{"formula": "kesterite-type Cu₂ZnGeSe₄", "xc": "BLYP", "calculated band gap Eg [eV]": 0.00, "expt.": "band gap 1.38 eV (powder, diffuse reflectance)"}
{"formula": "spinel ZnSc₂S₄", "case": "geometry optimized with r2SCAN", "xc": "HSE06 with spin-orbit coupling", "calculated band gap Eg [eV]": 1.53, "expt.": "band gap 2.1 eV (powder, 300 K, optical)"}
{"formula": "KIn(TeO₃)₂", "sg": "Pnma", "case": "geometry optimized with r2SCAN", "xc": "HSE", "calculated band gap Eg [eV]": 4.12}
{"formula": "Pb₃BiV₃O₁₂", "sg": "Cc", "xc": "BEEF-vdW", "calculated band gap Eg [eV]": 2.67}
{"formula": "bowieite (Rh₂S₃)", "xc": "PBE0", "calculated band gap Eg [eV]": 1.84, "expt.": "band gap 0.8 eV (300 K, thermal activation)"}
{"formula": "double perovskite Ca₂AlTaO₆", "xc": "HSE06+D3", "calculated band gap Eg [eV]": 5.98}
{"formula": "α-CuN₃", "case": "geometry optimized with r2SCAN", "xc": "HISS", "calculated band gap Eg [eV]": 2.80, "expt.": "band gap 4.17 eV"}
{"formula": "CoP₂", "sg": "P2₁/c", "xc": "PBE+U", "calculated band gap Eg [eV]": 0.13, "expt.": "band gap 0.34 eV (powder, temperature dependence of resistivity)"}
{"formula": "CsNbB2O6", "sg": "Pmn21", "xc": "GGA-PBEsol", "calculated band gap Eg [eV]": 3.26}
{"formula": "lacunar spinel GaV₄Se₈", "sg": "F4̄3m", "xc": "HSE", "calculated band gap Eg [eV]": 0.93, "expt.": "band gap 0.17 eV (cubic lacunar spinel, single crystal, 300 K, infrared reflectivity)"}
{"formula": "Tl₄Nb₂S₁₁", "sg": "P1̄", "case": "cell and ions relaxed in r2SCAN+rVV10", "xc": "B3LYP", "calculated band gap Eg [eV]": 2.28}
{"formula": "monoclinic Nd₂Ti₂O₇", "sg": "P2₁", "xc": "HSE", "remark": "4f levels left out", "calculated band gap Eg [eV]": 4.63}